orthorhombic Sc5Ni4Si6 in Immm, orthorhombic was studied in r2SCAN, where its mean Bader basin volume (Sc) equals 10.9 Å³, its mean Bader basin volume (Ni) equals 15.2 Å³ and its mean Bader basin volume (Si) equals 18.8 Å³.
Within r2SCAN shifted to the HSE06 gap, monoclinic KRu(SO4)2 in C2/m, monoclinic is found to have a refractive index at 589 nm (at 18° from a) of 1.71, a refractive index at 589 nm (at 13° from c) of 1.77 and a refractive index at 589 nm (along b) of 1.88.
Within HSE06, monoclinic In6IBr5 in C2/m, monoclinic is found to have a theoretical least direct gap of 1.14 eV, a theoretical band gap with spin-orbit coupling of 1.12 eV and a theoretical least direct gap with spin-orbit coupling of 1.12 eV.
orthorhombic AuZn2 in Cmcm, orthorhombic was studied in r2SCAN, where its unscreened plasma energy of free electrons equals 8.41 eV, its least unscreened plasma energy over polarisations equals 7.93 eV, its lowest plasmon equals 12.50 eV, its plasmonic quality −ε1/ε2 at 633 nm equals 0.70, its sunlight absorbed by an opaque piece equals 23 % and its daylight through a 10 nm film equals 23 %.
Within r2SCAN+U shifted to the HSE06 gap, ushkovite (MgFe2(PO4)2(OH)2·8H2O) is found to have a refractive index at long wavelengths of 1.62, an electronic permittivity of 2.62, a refractive index at 589 nm of 1.64, a birefringence at long wavelengths of 0.053, a birefringence at 589 nm of 0.062 and a Abbe number of 30. In the lab, it shows a refractive index of 1.637 (ushkovite, at 589 nm, triclinic).
rhombohedral KYbAsO4 in R-3, rhombohedral was studied in HSE06, where its theoretical band gap equals 1.27 eV.
Within r2SCAN, Na2PbHf3O8 in R3m is found to have an electron effective mass of 1.80 m_e.
Within r2SCAN+rVV10, orthorhombic C5H9N2O8Tm in C2221, orthorhombic is found to have a volume of 9.9 Å³/atom. Experimentally, it has a volume of 10.21 Å³/atom (296 K, diffraction).
SnO2 in Pbcn was studied in r2SCAN, where its electron density of states mass equals 0.22 m_e, its effective density of conduction states at 300 K equals 2.6e+18 per cm³, its distance to the next conduction band equals 1.28 eV, its hole mass equals 2.9 m_e, its hole density of states mass equals 5.1 m_e and its effective density of valence states at 300 K equals 2.9e+20 per cm³.
orthorhombic MgFeGeO4 in Imma, orthorhombic was studied in r2SCAN+U, where its largest spin moment within a sphere equals 3.47 μB and its best other order less best altermagnet equals -6.4 meV per magnetic atom.
YHf3Fe8 in R3m was studied in r2SCAN, where its site moments (Y) equals -0.44 μB.
hexagonal Mg2Ga in P-62c, hexagonal was studied in r2SCAN, where its unscreened plasma energy of free electrons equals 4.21 eV, its least unscreened plasma energy over polarisations equals 3.58 eV, its lowest plasmon equals 13.04 eV, its plasmonic quality −ε1/ε2 at 633 nm equals 0.46, its sunlight absorbed by an opaque piece equals 26 % and its daylight through a 10 nm film equals 9 %.